| Crystal | Symmetry | System | experiment | Method | Remark | Result |
|---|---|---|---|---|---|---|
| matlockite (PbFCl) | P4/nmm | - | volume = 20.32 Å³/atom (diffraction) | MACE-MPA-0 (machine-learned potential) | - | volume 21.3 Å³/atom |
| B2 N1 P1 | P3m1 | - | - | DFT-PBE | without LO-TO splitting | maximum zone-center phonon frequency (no LO-TO splitting) 954 cm⁻¹ |
| Sc5NiN6 | P-3m1 | - | - | DFT (LDA) | - | maximum local spin moment 0.527 Bohr magnetons |
| Al2 Os1 | Immm | - | - | DFT (LDA) | - | density of states within about 0.4 eV of the Fermi energy 0.669 states/eV per atom; maximum local spin moment 0.000 Bohr magnetons |
| C1 Hf1 N2 Ti2 | I4mm | - | - | DFT-PBE | - | c-axis resistivity scaling figure of merit (ρ<sub>0λ</sub>) 20.37 10⁻¹⁶ Ω m² |
| SrMg2Bi2 | P-3m1 | +1.2% uniaxial strain along [11-20] | - | PET-OMAD-S+D3(BJ) (machine-learned potential) | - | volume 29.8 Å³/atom |
| Nb1 Pt1 S2 Se2 | P2/m | - | - | DFT-PBE | doubtful: it includes the strain energy of another functional's geometry | enthalpy of formation -0.49 eV atom⁻¹ |
| Hf1 S4 Zr1 | P-3m1 | - | - | DFT (LDA) | - | lowest optical phonon frequency at Γ (imaginary shown as negative) 29.34 cm⁻¹ |
| Cl3 Li1 Nb1 | P6<sub>3</sub>/mmc | - | - | DFT-r2SCAN | doubtful | density of states within about 0.2 eV of the Fermi energy 0.405 states/eV per atom |
| N6 Nb2 Ti3 Zr1 | P3m1 | - | - | TPSS | - | calculated band-gap energy 0.00 eV |
| Ni2 Pd1 | P6<sub>3</sub>/mmc | - | - | EAM (force field) | without LO-TO splitting | maximum zone-center phonon frequency (no LO-TO splitting) 252 cm⁻¹ |
| Cr1 F3 | R-3c | FM state | Cr1 F3 (rhombohedral VF3 type, R-3c): ordered moment = 3 μB (for Cr, neutron diffraction) | PBEsol+U | - | maximum local spin moment 2.889 Bohr magnetons |